{"formula": "cubic TiH2", "case": "neutral N_i center, supercell of 48 atoms, under hydrogen-rich conditions", "xc": "PBEsol", "defect formation energy [eV]": -0.05}
{"formula": "TaMo5 intermetallic", "sg": "#65", "case": "Pb_Mo center (next to 4 Mo and 4 Ta), 10% Pb doping", "xc": "r2SCAN", "a-axis lattice constant [angstrom]": 4.573, "b lattice parameter [angstrom]": 13.57, "unit-cell parameter c [angstrom]": 3.214, "⟨dNN⟩ (dopant site, 8-fold coordination) [angstrom]": 2.831, "lattice volume change on a per-atom basis [%]": 3.701}
{"formula": "rock-salt TiN", "sg": "Fm-3m", "case": "neutral Ti vacancy, 32-atom cell", "xc": "PBE", "near-Fermi-level density of states (DOS, window half-width ≈ 0.4 eV) [states/eV per atom]": 0.412}
{"formula": "V2Mo8Ge3Si3", "sg": "C2", "xc": "r2SCAN", "mean V–neighbor distance (6 nearest neighbors) [angstrom]": 2.497}
{"formula": "wurtzite InSb", "case": "(11-20)-oriented surface, 4.7 Å thick film", "experiment": "InSb (F-43m): electron affinity = 4.4 eV", "xc": "LDA", "E_vac − E_CBM [eV]": 3.70}
{"formula": "ordered Hf0.25Zr0.75Se2", "sg": "#164", "case": "ultrathin sheet, 3-layer stack", "xc": "PBE0@PBE", "ionisation energy [eV]": 6.29}
{"formula": "CaFe2PAs", "sg": "I4mm", "case": "(100) surface, 3.9 Å film", "xc": "PBE", "remark": "doubtful", "surface energy [J/m2]": 1.47}
{"formula": "HfSiO4", "sg": "#65", "case": "(0 1 0)-oriented surface, 9.8 Å thick film", "xc": "LDA", "E_vac − E_CBM [eV]": 6.17}
{"formula": "wurtzite BN", "case": "C_N center, 1 out of 18", "xc": "PBE", "remark": "doubtful: it includes the strain energy of another functional's geometry", "substitution energy [eV]": 4.23}
{"formula": "SnGeH", "case": "sheet, with Cl for the outermost H", "xc": "PBE+SOC", "ionisation energy [eV]": 6.10}
{"formula": "ordered Sn0.5Ge0.5O2", "sg": "#30", "case": "neutral V_O center (next to 2 Ge and 1 Sn), 24 atoms per supercell, pure elements as reference", "xc": "MACE-MPA-0 (machine-learned potential)", "defect formation energy [eV]": 3.95}
{"formula": "Ga5AlP6", "sg": "Cm", "case": "(010) surface, 11.5 Å film", "xc": "PBEsol", "calculated smallest direct gap [eV]": 1.593}
{"formula": "ordered CdS0.5Se0.5", "sg": "#156", "case": "neutral V_Cd center (next to 3 S and 1 Se), supercell size: 36 atoms", "xc": "r2SCAN", "calculated largest spacing between adjacent energy levels near the Fermi level [eV]": 1.485, "calculated energy of the lowest unoccupied state relative to the highest occupied state [eV]": 0.000}
{"formula": "rhombohedral CrBr3", "experiment": "ordered moment = 2.83 μB (rhombohedral BiI3 type, for Cr, polarized neutron diffraction)", "xc": "LDA", "mh* (harmonic average over directions) [mₑ]": 2.683, "largest local magnetic moment (spin contribution) [Bohr magnetons]": 2.774}
{"formula": "CuAl intermetallic", "sg": "#166", "case": "(11-20)-oriented surface, 6.9 Å thick film", "xc": "EAM (force field)", "surface energy [J/m2]": 1.43}
{"formula": "MoSeTe", "sg": "P63mc", "case": "sheet, 2 layers", "xc": "PET-OMAD-S+D3(BJ) (machine-learned potential)", "cleaving energy [J/m2]": 1.05}